compound, symmetry, system, theory, remark, result, expt.
C2 Ge3 Si1, P3m1, -, TPSS, -, DOS within ~0.2 eV of EF 0.274 states/eV per atom, -
F2 La1 N2 Ta1, Cmc2₁, +3.38% shear deformation between [001] and [010], GGA-PBE, -, elastic strain energy 2.118 meV atom⁻¹; shearing stress (τ) 1.314 GPa, -
Ag1 Al2 Co1, P4/mmm, "-3% biaxial strain in (001), no Poisson relaxation", PET-OMat-S (machine-learned potential), without LO-TO splitting, highest phonon wavenumber at q = 0 (without LO–TO splitting) 337 1/cm, -
Bi3 P4, -, free-standing 2D crystal, PBEsol+D3(BJ), -, work function 5.39 eV, -
Al1 Ga1 N2, R-3m, +1% (0001) biaxial strain, GGA-PBEsol, -, softest optical mode frequency at q = 0 (negative if unstable) 186.7 1/cm; mean electronic dielectric constant ε∞ 6.439; n∞ (orientational average) 2.538; refractive index difference ne − no -0.008, "Al0.5Ga0.5N (alloy, P63mc): electronic permittivity = 4.4 (film, in the basal plane, infrared ellipsometry)"
Zr6AlSiC4, P-6m2, -, revPBE, -, formation energy per atom -0.86 eV/atom, -
Al1 Be2 Hf2 Sb1, P-6m2, -, GGA-PBE, -, DOS within ~0.2 eV of EF 0.164 states/eV per atom, -
Nb2MoWS8, -, "sheet, -0.5% biaxial strain in its plane", GGA-PBE, -, E_vac − E_VBM 5.89 eV, -
Al3 As5 In2, C2, -0.5% (001) biaxial strain, PET-MAD-S 1.6 (machine-learned potential), -, mean atomic volume 24.8 Å^3/atom, -
Sc2GaN3, P-3m1, -, PET-MAD-S 1.6 (machine-learned potential), -, bulk modulus B0 219 GPa, -
Cd6SSe2Te3, Cm, -, HSE06@PBE, -, calculated band-gap energy 0.96 eV, -
As1 Ga2 In1 Li2, P3m1, -, PET-OMAD-S (machine-learned potential), -, mean atomic volume 19.1 Å^3/atom, -
ZrS2, Pca21, -0.75% uniaxial strain along [100], rev-vdW-DF2, -, hole conductivity effective mass (directional harmonic mean) 0.408 m₀, -
Hf1 O6 Ru1 Sr2, P4/mmm, +3% (110) biaxial strain, GGA-PBE, -, DOS within ~0.2 eV of EF 0.236 states/eV per atom; degree of spin polarisation around EF -79.89 %; highest spin moment of any atom 1.413 μB; mean in-plane stress σ∥ (positive = tensile) 9.450 GPa, -
Mo2 Nb1 Ti1, Imm2, "uniaxial [100] strain of +1.6%, laterally clamped", PET-OMat-S (machine-learned potential), -, elastic strain energy 3.767 meV atom⁻¹; applied uniaxial stress (σ > 0 for tension) 4.516 GPa, -
half-Heusler ZrCoSb, F-43m, -, GGA-PBE, -, D_calc 7.970 g/cc; mean nearest-neighbor separation 2.640 Å; a-axis lattice constant 6.097 Å; average distance from the Sb site to its 4 nearest neighbors 2.640 Å, a = 6.068 Å (MgAgAs type (half-Heusler))
Ga5AlN2P4, Cm, -, MACE-MPA-0 (machine-learned potential), without LO-TO splitting, highest phonon wavenumber at q = 0 (without LO–TO splitting) 437 1/cm, -
B1 In2 O1 Zr4, P-3m1, under an applied pressure of 8 GPa, revTPSS, -, electronic density of states at the Fermi level N(EF) 0.470 states/eV per atom, -
O2 Si1, Pna2₁, +3.6% uniaxial deformation along [010], GGA-PBEsol, -, mean atomic volume 15.8 Å^3/atom, unstrained O2 Si1 (P3121): volume = 12.58 Å³/atom (diffraction)
CaCH2O3Cl, C2/m, -0.5% biaxial strain in the (001) plane, r²SCAN, -, longest Ca bond length in the first coordination shell 2.488 Å; perpendicular strain ε⊥ along the (001) normal 0.382 %, -
S3 W1, Pm-3m, "+4.5% biaxial strain in (001), no Poisson relaxation", SevenNet-0 (machine-learned potential), -, softest optical mode frequency at q = 0 (negative if unstable) -279.1 1/cm, -
zinc-blende SiGe, -, -1% (001) biaxial strain, PBE0, -, calculated band-gap energy 1.63 eV, "Si0.5Ge0.5 (alloy, amorphous): optical gap = 1.43 eV (film, hydrogenated a-Si,Ge:H, about 50 at.% Ge, magnetron sputtered, Tauc plot)"
Cd3 Ga1 In1 O6, R3m, at the lattice parameters of Cd₃InAlO₆, r²SCAN, doubtful: so small a gap may close between the k-points, calculated band-gap energy 0.08 eV, -
In1 Se1, R3m, +0.75% (0001) biaxial strain, PBE+D3(BJ), without LO-TO splitting, highest phonon wavenumber at q = 0 (without LO–TO splitting) 221 1/cm, "unstrained In1 Se1 (gamma (layered), R3m): highest zone-centre phonon = 227 cm⁻¹ (Raman)"